Calculated properties

| Crystal | Space group | Case | Theory | Calculated Eg [eV] | expt. |
|---|---|---|---|---|---|
| orthorhombic Ti₅Si | No. 65 | - | HSE06 | 0.00 | - |
| Sr2Ta2O7 | C2/m | (110) surface, 11.2 Å film | HSE12s+SOC | 5.66 | bulk Sr2Ta2O7 (Cmcm): band gap 4.6 eV |